{"compound": "In5P3As2", "space_group": "C2, #5", "system": "Ga_{In} defect (site 3 of 3), 1/20 substitution", "measured": "In5P3As2 (alloy, F-43m): band gap 0.93 eV (film, 4 K, photoluminescence)", "method": "HSE", "computed widest band gap in the vicinity of the Fermi level [eV]": 1.117, "computed energy of the lowest unoccupied state relative to the highest occupied state [eV]": 1.117}
{"compound": "InGa2Sn(100) surface", "space_group": "P4/nmm, #129", "system": "t_film = 4.9 Å", "method": "HSE", "remark": "doubtful", "density of electronic states g(E) within roughly 0.2 eV on either side of the Fermi level [states/eV per atom]": 0.470}
{"compound": "Ti4ZnInO2", "space_group": "P-6m2, #187", "system": "Sn_{Ti} defect (site 1 of 2), 1/16 substitution", "method": "HSE", "density of electronic states g(E) within roughly 0.4 eV on either side of the Fermi level [states/eV per atom]": 0.424}
{"compound": "V3Mn2Al2", "space_group": "R-3m, #166", "system": "neutral Mn_{Al} defect, 28 atoms per supercell", "method": "r²SCAN", "remark": "doubtful: the result may have an error that comes from the set-up or the analysis", "average nearest-neighbor outward relaxation at the defect site [angstrom]": -0.001}